With hybrid DFT (HSE06), we obtain for SrCuSF (space group P4/nmm) (-1.2% [001] uniaxial strain) a computed Eg^dir of 2.875 eV, a median ħω of optical transitions of 7.730 eV, a strain energy per atom of 0.659 meV per atom and a uniaxial stress (+ tensile, − compressive) of -0.851 GPa. Experiment gives unstrained SrCuSF (P4/nmm) a band gap of 3.1 eV.
With PET-MAD-S 1.6 (machine-learned potential), we obtain for Al2B2P3As (space group P3m1) a heat of formation of -0.24 eV/atom.
With DFT (PBEsol), we obtain for Zn5OTe4 (space group I-4) a heat of formation of -0.54 eV/atom.
With DFT (r2SCAN), we obtain for PtCu2Te6 (space group P-31m) a lattice parameter a of 6.973 angstrom, a lattice parameter c of 5.189 angstrom, a ρ_calc of 8.268 g/cm³ and an average nearest-neighbour interatomic distance of 2.693 angstrom.
With MEAM (force field), we obtain for L10 CoPt (space group P4/mmm) (+4.5% (001) biaxial strain) a strain energy per atom of 45.26 meV per atom and a mean in-plane stress (negative in compression) of 11.81 GPa.
With MGGAC, we obtain for HgInAs (space group C2/m) (+2.4% uniaxial strain along [001], other dimensions held) a computed VBM–CBM gap of 0.00 eV.
Calculations on In2AlP2As (space group P3m1) (+1.6% (0001) biaxial strain) with PET-OMAD-S (machine-learned potential) yield a V/N of 25.1 A^3/atom.
Calculations on sodium hexafluorotantalate (space group Fm-3m) with hybrid DFT (HSE06) yield a V/N of 18.6 A^3/atom.